{"compound": "Zr4Nb2C3N3", "space_group": "P-3m1", "system": "+3.6% uniaxial strain along [11-20]", "method": "GGA-PBE", "density of states within about 0.4 eV of the Fermi level [states/eV per atom]": 0.298}
{"compound": "MnCl2", "space_group": "Fm-3m", "method": "rSCAN", "remark": "not the ground state", "net moment [μB/atom]": 1.7}
{"compound": "rock-salt SrS", "space_group": "Fm-3m", "system": "at 6 GPa", "method": "GGA-PBEsol", "mean electron mass [m_e]": 0.37}
{"compound": "kesterite-type Cu2ZnGeSe4", "system": "-1.5% biaxial strain in the (001) plane", "method": "GGA-PBEsol", "lattice constant a [Å]": 5.488, "lattice constant c [Å]": 11.28, "density [g/cm³]": 5.678, "mean distance to the nearest neighbour [Å]": 2.384, "shortest distance from Se to its first shell of neighbours [Å]": 2.368, "longest distance from Se to its first shell of neighbours [Å]": 2.430, "experiment": "unstrained Cu2ZnGeSe4 (stannite, I-42m): density 5.48 g/cm³ (pycnometry); unstrained Cu2ZnGeSe4 (I-4): a = 5.61 Å (X-ray diffraction)"}